B1WC run on PS2Se2Tl [#1] finished: computed band gap = 2.1 eV
HSE run on HfInZr [#129] finished: lowest optical phonon at the zone centre (negative if imaginary) = 73.03 cm⁻¹
r²SCAN run on Cd6S3SeTe2 [#5], +3.6% [100]/[010] shear strain finished: energy relative to the unstrained cell = 2.495 meV/atom, shear stress = 0.768 GPa
r²SCAN run on Al4InPSb4 [#160], constrained to the GaAl4PSb4 lattice finished: mean distance to the nearest neighbour = 2.565 Å, mean distance from the In site to its 4 nearest neighbours = 2.726 Å
HSE06+D3(BJ) run on 1T-palladium diselenide, 4 GPa finished: volume = 18 Å³/atom; vs lab value: PdSe2 (Pbca) at ambient pressure: volume 21.20 Å³/atom (diffraction)
GGA-PBEsol run on AlGa2LaPt [#44] finished: computed band gap = 0.0 eV
PBEsol+D3(BJ) run on CaO4SnSr [#26] finished: volume = 14 Å³/atom
WC run on Al4NiPdRu4 [#38], -1% uniaxial strain parallel to [001] finished: computed band gap = 0.0 eV
GGA-PBEsol run on CsRb3Se2 [#115], constrained to the CsRb3S2 lattice (remark: without LO-TO splitting) finished: top optical phonon = 125 cm-1
PBEsol+DMFT run on Au2NiPdSn8 [#139] finished: largest lasting moment of a d shell in the paramagnet = 0.050 μB, largest instantaneous moment of a d shell = 0.966 μB, mass enhancement of the quasiparticles = 1.044
rev-vdW-DF2 run on InMgYZn2 [#22] finished: volume = 21 Å³/atom
SG4 run on FrScSe2 [#194] finished: bulk modulus = 42 GPa